Simulation summary

Formula & Symmetry & System & Functional & Calculated Eg [eV] & experiment \\
\hline
PbBi2Te4 & - & two-dimensional (2D) nanosheet & HSE06@PBE & 1.32 & - \\
BAlN2 & No. 156 & - & HSE06@PBE & 5.26 & - \\
Ag2S (silver(I) sulfide) & No. 63 & under biaxial strain of -1.5% in the (001) plane & LDA & 0.81 & unstrained Ag2S (monoclinic, P21/c): band gap 1.0 eV \\
KGaSe2 & No. 122 & under biaxial strain of +0.8% in the (001) plane & HSE06@PBE & 2.54 & - \\
KPdIn & No. 216 & under 4.5 GPa pressure & PBE+rVV10L & 0.00 & - \\
GePbCSn & P-4m2 & -2.4% biaxial strain in the (001) plane, other dimensions held & PBE+D3(BJ) & 0.00 & - \\
CoPt3GeSi3 & No. 6 & under biaxial strain of -1% in the (010) plane & vdW-DF-cx & 0.00 & - \\
Ga3NO3 & No. 166 & - & HSE06@PBE & 3.05 & - \\
Ti2ZrMoGe4 & C2/m & - & GGA-PBE & 0.00 & - \\
Mg2Cd2Se3Te & Pmm2 & - & GGA-PBEsol & 0.88 & - \\
chalcopyrite silver aluminum diselenide & - & - & r2SCAN+rVV10 & 1.58 & band gap 2.55 eV \\
monoclinic tungstic oxide & No. 14 & - & r²SCAN & 1.43 & band gap 2.7 eV (indirect) \\
CoNi3W8 & No. 221 & - & r²SCAN & 0.00 & - \\
MgI2 (magnesium iodide) & No. 137 & - & HSE & 4.32 & - \\
Sc2InGaY2N6 & No. 5 & - & LDA & 1.09 & - \\
Mg2ScTa & No. 25 & under biaxial strain of -1% in the (001) plane & GGA-PBEsol & 0.00 & - \\